Simulation summary

crystal	symmetry	theory	volume per atom [Å^3/atom]	experimental value
YB4 (yttrium tetraboride)	P4/mbm, tetragonal	r²SCAN	10	volume = 10.16 Å³/atom (diffraction)
paramelaconite (Cu4O3)	-	MS2	12	volume = 12.09 Å³/atom (diffraction)
rhombohedral tetraboron carbide	R-3m, rhombohedral	HSEsol	7	-
ThSi2 (thorium disilicide)	P6/mmm, hexagonal	optB88-vdW	21	volume = 19.35 Å³/atom (diffraction)
TlPbI3	Cmcm	BLYP	48	volume = 40.81 Å³/atom (diffraction)
Tl3VS4 (thallium vanadium sulfide)	I-43m, cubic	PBEsol	26	volume = 26.41 Å³/atom (diffraction)
Mn15Si26	I-42d, tetragonal	optB88-vdW	12	volume = 12.18 Å³/atom (diffraction)
ZrGeTe4	Cmc21, orthorhombic	r2SCANh	31	volume = 29.04 Å³/atom (150 K, diffraction)